DFT results

Rb3NbSeTe3 in R3m | DFT-HSE06 | calculated band gap: 1.96 eV
Co7 V3 in C2/m, monoclinic, -1% biaxial strain in the (100) plane | MEAM (force field) | volume: 11.2 Å³/atom
S4 Se2 Sn2 Zr1 in Cm, monoclinic, +0.8% uniaxial strain along [010] | r2SCAN+D3(BJ) | mean electron mass: 0.63 m_e
Fe1 Pd2 in Pnma, orthorhombic | MACE-MPA-0 (machine-learned potential) | energy of formation: -0.10 eV/atom
Fe1 In1 N1 Zn2 in P4/mmm, tetragonal | DFT-r2SCAN (remark: not the ground state; doubtful: the cell isn't fully relaxed; without LO-TO splitting) | top optical phonon: 536 cm-1
Ge1 Si2 Ta1 W2 in Amm2, orthorhombic | DFT-HSE06 | volume: 15.0 Å³/atom
C₁₈H₁₂N₄ in P1̄, triclinic | HSE06+D3 | volume: 10.8 Å³/atom; vs experimental value: volume = 11.19 Å³/atom (295 K, diffraction)
Al1 Bi1 O6 Sr2 in I4/m, tetragonal | WC | mean electron mass: 0.37 m_e
Co1 La1 Si1 in P4/nmm, tetragonal | DFT-PBEsol | density: 6.548 g/cm³ | mean distance to the nearest neighbour: 2.540 Å | lattice constant a: 4.000 Å | lattice constant c: 7.162 Å | mean distance from the Co site to its 4 nearest neighbours: 2.306 Å; vs experimental value: a = 4.064, c = 7.169 Å (polycrystal, X-ray diffraction)
Co4Cu5 in I4/mmm | DFT-r2SCAN | density of states within about 0.2 eV of the Fermi level: 0.575 states/eV per atom | spin polarisation near the Fermi level: -54.61 % | largest spin moment on one atom: 1.973 μB
Ag2 Be1 F4 in I4̄2m, tetragonal | HSEsol | onset of strong absorption (10 per μm): 6.134 eV | reflectance at 589 nm: 4.915 % | refractive index at 589 nm: 1.570 | extinction coefficient at 589 nm: 0.000 | refractive index at 193 nm: 1.870 | extinction coefficient at 193 nm: 0.232
stannic selenide in P6₃/mmc, hexagonal | r2SCAN+D3(BJ) | energy of formation: -0.17 eV/atom; vs experimental value: SnSe2 (P-3m1): formation enthalpy = -124.7 kJ/mol (298 K)
chromium selenide bromide in C2/m, monoclinic | DFT-HSE06 | net moment: 1.00 μB/atom
CH₃Cl in P2₁/c, monoclinic | r2SCAN+D3(BJ) | hole mass (harmonic mean over directions): 2.703 m_e
N5 Si1 Zr4 in R3̄m, rhombohedral | BEEF-vdW (remark: doubtful) | density of states within about 0.2 eV of the Fermi level: 0.383 states/eV per atom
beta-gallium monosulfide in P6₃/mmc, hexagonal, at 4 GPa | HSE06+D3 | volume: 19.8 Å³/atom; vs experimental value: GaS (P63/mmc) at ambient pressure: volume = 21.57 Å³/atom (diffraction)